| compound | symmetry | system | method | remark | result | observed |
|---|---|---|---|---|---|---|
| CaH2PbO2Br2 | Cm, no. 8 | Br-site I (IBr) (site 2 of 2), site fraction 1/8 | DD-PBE0 | - | calculated largest gap near EF 4.708 eV; calculated HOMO-LUMO gap 4.708 eV | - |
| Sn3Br2I4 | P-3m1, no. 164 | - | DFT (r2SCAN) | - | calculated largest gap near EF 1.903 eV; calculated HOMO-LUMO gap 1.903 eV | - |
| selenium | P212121, no. 19 | neutral Se vacancy (VSe) (site 4 of 4), simulation box of 32 atoms | DD-RSH-CAM | - | calculated largest gap near EF 2.564 eV; calculated HOMO-LUMO gap 2.564 eV | undoped Se (P3121): band gap = 1.74 eV |
| Ac3O4I | P4/mmm, no. 123 | neutral O interstitial (O_i), simulation box of 32 atoms | revPBE0 | - | calculated largest gap near EF 3.282 eV; calculated HOMO-LUMO gap 3.282 eV | - |
| Ca4IrO6 | R-3c | Ag substituting for Ir, 1 in 4 | hybrid DFT (HSE06) | doubtful | calculated largest gap near EF 2.032 eV; total spin magnetic moment of the cell 6 μ_B | - |
| LiSr3TaO6 | R-3c, no. 167 | neutral O vacancy defect (VO), simulation box of 44 atoms | hybrid DFT (HSE06) | - | calculated largest gap near EF 3.643 eV; calculated HOMO-LUMO gap 1.608 eV | - |
| half-Heusler TiPtGe | F-43m | - | DD-r²SCANH | - | calculated largest gap near EF 1.412 eV; calculated HOMO-LUMO gap 1.412 eV | - |
| CsRb2YI6 | R3, no. 146 | - | hybrid DFT (HSE06) | - | calculated largest gap near EF 4.708 eV; calculated HOMO-LUMO gap 4.708 eV | - |
| ordered Sc0.2In0.4Ga0.4N | Cm, no. 8 | - | hybrid DFT (HSE06) | - | calculated largest gap near EF 2.152 eV; calculated HOMO-LUMO gap 2.152 eV | - |
| Ta2O5 | Cmmm | neutral Ti interstitial, 28-atom cell | hybrid DFT (HSE06) | - | calculated largest gap near EF 2.707 eV; calculated HOMO-LUMO gap 1.244 eV | undoped Ta2O5 (phase not stated): band gap = 4.0 eV (approximate) |
| Gd3InO6 | R-3 | - | hybrid DFT (HSE06) | - | calculated largest gap near EF 4.831 eV; calculated HOMO-LUMO gap 4.831 eV; largest local spin magnetic moment μ_spin 6.926 μ_B | - |
| La2MoO6 | I41/acd, no. 142 | Mo-site Ni (NiMo), site fraction 1/4 | r²SCAN0 | - | calculated largest gap near EF 2.312 eV; calculated HOMO-LUMO gap 2.230 eV | La2MoO6 (I41/acd): optical gap = 3.65 eV (at an unstated temperature, by reflection spectroscopy, on a powder) |
| H4CoO2Br2 | C2/m, no. 12 | neutral H vacancy defect (VH), simulation box of 27 atoms | DFT (PBEsol) | - | calculated largest gap near EF 0.338 eV; calculated HOMO-LUMO gap 0.047 eV | - |
| MgZn5S3Se3 | Cm, no. 8 | neutral Se vacancy defect (VSe) (site 1 of 3), simulation box of 36 atoms | r²SCAN0 | - | calculated largest gap near EF 3.929 eV; calculated HOMO-LUMO gap 3.929 eV | - |
| sodalite-type tetracalcium trialuminate | - | O-site Se (SeO) (3-fold site), site fraction 1/26 | HSE12s | - | calculated largest gap near EF 4.723 eV; calculated HOMO-LUMO gap 4.723 eV | - |
| Cs2ZrSe3 | Cmcm | neutral Zr vacancy, 24-atom cell | hybrid DFT (HSE06) | - | calculated largest gap near EF 1.354 eV; calculated HOMO-LUMO gap 1.354 eV | - |